Calculated properties

HSE06 run on CaTa₂O₄ (space group Pbcm, orthorhombic) finished: calculated E_gap = 2.1 eV
HSE06+D3 run on NbReS₄ (space group Pmma, orthorhombic) finished: calculated E_gap = 0.8 eV; vs experiment: NbReS4 (alloy, P-6m2): optical gap 1.03 eV (1 layer, FTIR absorption onset)
r²SCAN run on hexagonal Mn₃Ge (space group P6₃/mmc, hexagonal) finished: calculated E_gap = 0.0 eV; vs experiment: Mn3Ge (phase not stated): band gap 0 eV (a metal, no gap)
r²SCAN run on CuGe (space group Cmcm, orthorhombic) finished: calculated E_gap = 0.0 eV
r²SCAN run on La2Si2As2P3H (space group P21) finished: calculated E_gap = 0.2 eV
r²SCAN run on TlAlSiO₄ (space group R3c, rhombohedral) finished: calculated E_gap = 4.5 eV
r²SCAN run on Hf₁₆N₁₅ (space group Im3̄m, cubic) finished: calculated E_gap = 0.0 eV
HSE06 run on LiLuPt2Be8 (space group R3m) finished: calculated E_gap = 0.8 eV
HSE06 run on SrCaSn₂O₆ (space group Pmmn, orthorhombic) finished: calculated E_gap = 4.3 eV
HSE06 run on Na6PdSc2O7 (space group P-1) finished: calculated E_gap = 3.7 eV
HSE06 run on CsRbCdSiSe₄ (space group C2/c, monoclinic) finished: calculated E_gap = 2.6 eV
HSE06 run on BaSn(BO3)2 (space group R-3) finished: calculated E_gap = 5.7 eV